Calculated properties

Q: What does PBEsol give for In3Au4Sb3 (P3m1, trigonal) (-1% biaxial strain parallel to (0001))?
A: The V/N is 23.4 Å^3/atom.

Task: estimate the PBEsol+DMFT result for Al2CuO4 spinel (-0.5% [001] uniaxial strain).
Answer: maximum PM-phase persistent d-shell moment 0.947 μB and maximum equal-time d-shell moment 0.976 μB

Task: estimate the HSE06 result for 2H-AlCuO2 (+2.4% [11-20] uniaxial strain).
Answer: V/N 10.1 Å^3/atom
When unstrained AlCuO2 (P63/mmc) is measured, the volume is 9.99 Å³/atom (diffraction).

Task: estimate the HSE06 result for LiYBaTe3 (P21/m, monoclinic).
Answer: V/N 33.7 Å^3/atom

Task: estimate the PET-MAD-S 1.6 (machine-learned potential) result for Na5H4F (R-3m, rhombohedral) (+0.5% biaxial strain parallel to (0001)).
Answer: V/N 13.3 Å^3/atom

Task: estimate the PBEsol result for C (C2/m, monoclinic).
Answer: calculated min. direct gap 4.570 eV
Measurements on C (diamond, Fd-3m) find a smallest direct gap of 7.3 eV (298 K).

Task: estimate the r2SCAN result for MoMn3O6 (R-3, rhombohedral).
Answer: V/N 11.6 Å^3/atom

Q: What does HSE06+D3 give for PbCa2Cl6 (P-31c, trigonal)?
A: The relative energy taking the P-31m atomic ordering with 67% unlike-species pairs as zero is -0.806 meV/atom.

Q: What does vdW-DF-cx give for Sn5Ge3O8 (P4mm) (+1.2% biaxial strain in the (001) plane)?
A: The calculated min. direct gap is 1.273 eV.

Q: What does PBEsol give for 14H-SiC?
A: The calculated bandgap is 1.70 eV.
Measurements on SiC (4H polytype, P63mc) find a band gap of 3.26 eV.

Task: estimate the MACE-MPA-0 (machine-learned potential) result for Sc2CuO4 (I4/mmm).
Answer: bulk modulus B0 144 GPa

Q: What does HISS give for KBiF6 (R-3)?
A: The V/N is 16.6 Å^3/atom.
In experiments on KBiF6 (P-4c2), the volume is 17.33 Å³/atom (diffraction).

Q: What does r2SCAN give for MoReVNbB4 (Amm2, orthorhombic) (+1% biaxial strain parallel to (100))?
A: The length of lattice vector a is 12.18 angstrom, the b is 3.183 angstrom, the c-axis length is 8.487 angstrom, the density is 9.471 g/cm3, the nearest-neighbor distance averaged over all atoms is 2.055 angstrom and the minimum first-shell coordination distance d_min of Re is 2.284 angstrom.

Task: estimate the PET-OMAD-S (machine-learned potential) result for Ga2Cu2ZrHf (P-6m2, hexagonal) (P-6m2 configuration, 50% heteroatomic pairs).
Answer: V/N 15.9 Å^3/atom

Q: What does r2SCAN give for RhBaSeO6 (P312, trigonal) (cell parameters taken from BaRhTeO6)?
A: The electronic DOS in a window of about ±0.2 eV centered on the Fermi energy is 0.446 states/eV per atom, the spin polarization P close to the Fermi level is -98.92 % and the max. atomic spin moment ms is 0.548 μB.

Task: estimate the r2SCAN+rVV10 result for tetragonal CHN (at a pressure of 3 GPa).
Answer: electron band mass 1.14 m0

Q: What does r2SCAN give for Cd5S2Se3 (I4/mmm, tetragonal) (-3.6% strain along [001], no Poisson relaxation) (remark: doubtful: the gap is so narrow that the bands may be crossed or inverted)?
A: The calculated bandgap is 0.09 eV.

Task: estimate the r2SCAN+rVV10 result for 2H-WTe2 (P63/mmc) (+1.5% uniaxial strain along [11-20]).
Answer: median optical excitation energy 3.530 eV, E(ε) − E(0) 2.221 meV/atom and tension-positive uniaxial stress 1.836 GPa

Task: estimate the TASK result for In2MgSiO6 (R-3, rhombohedral).
Answer: electron band mass 0.36 m0

Q: What does r2SCAN give for Bi4In2CuAu (P3m1, trigonal) ((0001)-plane biaxial strain: +1%, cell clamped out of plane)?
A: The electronic DOS in a window of about ±0.2 eV centered on the Fermi energy is 0.481 states/eV per atom, the E(ε) − E(0) is 1.807 meV/atom and the average in-plane normal stress (+ tensile, − compressive) is 1.173 GPa.

Task: estimate the r2SCAN+SOC result for AuPtCa2 (Amm2, orthorhombic) (-1.2% [100] uniaxial strain).
Answer: V/N 23.8 Å^3/atom

Q: What does TASK give for RhYH6 (R-3m, rhombohedral)?
A: The electron band mass is 0.50 m0.

Task: estimate the LDA result for Al (Pa-3, cubic).
Answer: calculated bandgap 0.00 eV
In experiments on Al (Fm-3m), the band gap is 0 eV (a metal, no gap).

Q: What does PET-OMat-S (machine-learned potential) give for TiLi2Ag2S4 (Aem2, orthorhombic)?
A: The ΔHf is -0.92 eV atom⁻¹.

Q: What does mBJ give for AlGa4P5 (I-4m2, tetragonal) (at a pressure of 6 GPa)?
A: The calculated min. direct gap is 2.275 eV.

Q: What does RPA@PBEsol give for SnNiMn2 (P4/mmm, tetragonal) (remark: doubtful: it includes the strain energy of another functional's geometry)?
A: The ΔHf is -0.10 eV atom⁻¹.

Task: estimate the HSE06+D3(BJ) result for Ag3PO4 (Pnma, orthorhombic).
Answer: calculated min. direct gap 1.793 eV

Q: What does optB88-vdW give for Ni2CoRu5 (I4/mmm, tetragonal)?
A: The electronic DOS in a window of about ±0.2 eV centered on the Fermi energy is 1.218 states/eV per atom, the spin polarization P close to the Fermi level is -3.95 % and the max. atomic spin moment ms is 1.123 μB.

Q: What does PBEsol give for Bi3Cu2Ag4Au3 (P3m1, trigonal) (cell parameters taken from Au3Ag4Cu2Sn3)?
A: The electronic DOS in a window of about ±0.4 eV centered on the Fermi energy is 0.317 states/eV per atom.

Q: What does PET-OMat-S (machine-learned potential) give for CoRuMoNb (F-43m, cubic)?
A: The shear modulus (VRH average) is 51.96 GPa, the Young's modulus E in the Hill approximation is 143.1 GPa, the elastic stiffness coefficient c11 is 230.3 GPa, the elastic stiffness coefficient c12 is 174.8 GPa, the elastic stiffness coefficient c44 is 78.98 GPa and the Hill-averaged Poisson ratio is 0.377.

Task: estimate the HSE06+D3 result for C7H8N4S (P21, monoclinic) (at a pressure of 2 GPa).
Answer: calculated min. direct gap 3.660 eV and hole effective mass mh* harmonically averaged over directions 2.233 m0

Task: estimate the r2SCAN result for Rh10VMn (Imm2, orthorhombic) (remark: not the ground state).
Answer: net spin moment 0.12 Bohr magnetons per atom